First-principles data

Formula; Symmetry; lab value; Theory; Remark; Atomic volume [A^3/atom]
CaCl2-type Br2Ca; #58; volume = 32.74 Å³/atom (diffraction); r2SCAN meta-GGA; -; 33.0
rock-salt TaC; Fm-3m; volume = 11.04 Å³/atom (diffraction); r2SCAN0; -; 11.0
full-Heusler GeRu2Ti; -; -; PET-OMat (a learned potential that was trained on PBE), at its own relaxed structure and not DFT's; -; 14.0
cubic AgBiCl6Cs2; -; volume = 31.43 Å³/atom (293 K, diffraction); AM05; -; 31.5
C14 Os2Y; #194; -; r2SCAN meta-GGA; -; 17.9
spinel S4Sc2Zn; -; -; DFT-LDA; -; 19.4
Ba2InSbSe5; #36; volume = 29.56 Å³/atom (153 K, diffraction); optB88-vdW; -; 30.5
o-B3Ni4; -; volume = 8.36 Å³/atom (diffraction); PET-OMat (a learned potential that was trained on PBE), at its own relaxed structure and not DFT's; -; 8.4
hexagonal Laves phase Al2Zr; -; -; r2SCAN+D4; -; 17.4
Ba4Cl2Ge3S9; #173; volume = 27.96 Å³/atom (293 K, diffraction); HSEsol; -; 27.5
NaBa2Cu3S5; C2/m; volume = 21.35 Å³/atom (293 K, diffraction); revTPSS; -; 21.0
corundum-type Cr2O3; -; volume = 9.65 Å³/atom (diffraction); optB86b-vdW; -; 9.5
orthorhombic GeSe; -; volume = 22.91 Å³/atom (diffraction); SCAN; -; 24.3
A15 Mo3Si; Pm-3n; volume = 14.58 Å³/atom (diffraction); r2SCAN+D4; -; 14.5
Cs5P5Se12; #81; volume = 33.46 Å³/atom (292 K, diffraction); DFT (PBEsol); -; 32.7
Ni3S2; #155; volume = 13.50 Å³/atom (diffraction); DFT (PBEsol); -; 12.8
K2S; #225; volume = 33.65 Å³/atom (diffraction); r2SCAN-L; -; 33.2
AgLaSb2; #129; -; r2SCANh; -; 26.8
B3Ba6S12Sb; #14; volume = 25.59 Å³/atom (293 K, diffraction); vdW-DF-cx; -; 24.7
Cl7Nb3Se5; #11; volume = 24.81 Å³/atom (diffraction); r2SCAN+D3; -; 25.0
CsLaO12P4; #4; volume = 16.23 Å³/atom (293 K, diffraction); HSEsol; -; 16.2
LiN3; C2/m; -; vdW-DF3-opt2; -; 10.6
tetragonal BiOBr; P4/nmm; volume = 20.64 Å³/atom (diffraction); rVV10; -; 21.8
P2Se5; P21/c; volume = 26.97 Å³/atom (295 K, diffraction); BLYP; it relaxed far from the starting structure; 163.8
tetragonal PtS; -; volume = 18.36 Å³/atom (diffraction); revTPSS; -; 18.6
rhombohedral Sb; -; volume = 30.14 Å³/atom (diffraction); PBE+D3; -; 29.7
Rh2Si; Pnma; -; PBE0; -; 12.9
GeRh; #62; volume = 15.01 Å³/atom (diffraction); r2SCAN0; -; 14.6
cubic NU; -; volume = 14.62 Å³/atom (diffraction); r2SCAN meta-GGA; -; 14.7
CePt2; Fd-3m; -; DFT (PBE); -; 19.5
Cd3As2; I41/acd; volume = 25.36 Å³/atom (100 K, diffraction); r2SCAN meta-GGA; -; 25.9
Sn3Zr5; #193; -; r2SCAN meta-GGA; -; 22.8